{"formula": "monoclinic Sr₂Bi₂O₂Se₃ (001)", "sg": "#12", "case": "top layer half a layer of Se, then Bi, from the bulk band edges", "xc": "HSE06 hybrid DFT", "ionization energy [eV]": 4.92}
{"formula": "In2TeSe2", "sg": "I41md", "case": "Co on In's site, in the growth that favours it most", "xc": "r2SCAN+rVV10 with HSE06 band edges", "ΔE_f(q = +2) with the Fermi energy at the VBM [eV]": 1.75, "ΔE_f(q = +1) with the Fermi energy at the VBM [eV]": 1.41, "ΔE_f(q = 0) with the Fermi energy at the VBM [eV]": 1.37, "ΔE_f(q = -1) with the Fermi energy at the VBM [eV]": 2.10, "ΔE_f(q = -2) with the Fermi energy at the VBM [eV]": 4.65}
{"formula": "rhombohedral HfRh₄Al₃ (0001)", "sg": "#166", "case": "top layer half a layer of Hf, then Rh", "xc": "r2SCAN meta-GGA", "mean tensile surface stress (τ_11 + τ_22)/2 [N/m]": 3.0}
{"formula": "La2O3", "case": "Zn migration by the interstitial mechanism, hexagonal, charge +2", "xc": "HSE06 hybrid DFT", "remark": "The lowest form's or the saddle's largest moves, in the smaller cell and then in HSE06, add up to over 0.8 Å, so HSE06's value is less sure; this method missed its lab check", "diffusion barrier in the (0 0 1) plane [eV]": 0.27}
{"formula": "CsTl", "sg": "Fddd", "case": "(011) surface, ending in Cs over Cs and Cs, from the bulk band edges", "xc": "r2SCAN meta-GGA", "conduction band minimum below the vacuum level [eV]": 1.36}
{"formula": "orthorhombic Ba₅Si₂N₆", "sg": "#19", "case": "aluminum dopant on a silicon site, lattice site 4a (0.19 0.38 0.15), host decomposition products as atomic reservoirs", "xc": "r2SCAN with HSE06 band edges", "ΔE_f(q = +2) with the Fermi energy at the VBM [eV]": 0.54, "ΔE_f(q = 0) with the Fermi energy at the VBM [eV]": 0.99, "ΔE_f(q = -1) with the Fermi energy at the VBM [eV]": 1.69}
{"formula": "orthorhombic CaGa₂Se₄", "sg": "#70", "case": "lanthanum dopant on a calcium site, under growth conditions most conducive to the defect, on the 8a site at (0.12, 0.12, 0.12)", "xc": "r2SCAN with HSE06 band edges", "remark": "further charges may be stable", "ΔE_f(q = +1) with the Fermi energy at the VBM [eV]": -1.50, "ΔE_f(q = -1) with the Fermi energy at the VBM [eV]": 3.79}
{"formula": "SrHf0.375Zr0.625O3", "sg": "I4/mcm", "case": "random alloy", "xc": "r2SCAN meta-GGA", "remark": "The cell didn't keep the structure that is given, since the atoms of one kind of site moved 0.36 Å together, so its values are those of a distorted form", "mixing energy [meV per atom]": -4.3, "ΔH_mix/[x(1 − x)] [eV per shared site]": -0.091, "crystallographic density D_x [g/cc]": 6.23, "relative excess volume V^E/V_Vegard [%]": 0.0}
{"formula": "wurtzite ZnO", "sg": "P63mc", "case": "Sc on Zn's site, in the growth that favours it most", "xc": "r2SCAN with HSE06 band edges", "remark": "further charges may be stable", "midgap formation energy [eV]": -0.55}
{"formula": "GeS", "sg": "P4/nmm", "case": "(103) surface, ending in S over Ge, from the bulk band edges", "xc": "HSE06 hybrid DFT", "ionization energy [eV]": 4.82, "experiment": "GeS (orthorhombic (GeS-type, Pnma)): ionisation energy = 5.7 eV (photoemission)"}
{"formula": "inverse spinel MgGa₂O₄", "sg": "#74", "case": "magnesium antisite on the gallium site, Wyckoff site 4a, x = 0, y = 0, z = 0", "xc": "r2SCAN with HSE06 band edges", "remark": "further charges may be stable", "(0/-) thermodynamic transition level above the valence band edge [eV]": 1.39, "(0/-) thermodynamic transition level below the conduction band edge [eV]": 3.16}
{"formula": "hexagonal UPdSn (0001)", "sg": "#194", "case": "top layer half a layer of U, then PdSn", "xc": "r2SCAN meta-GGA", "work function φ [eV]": 2.96}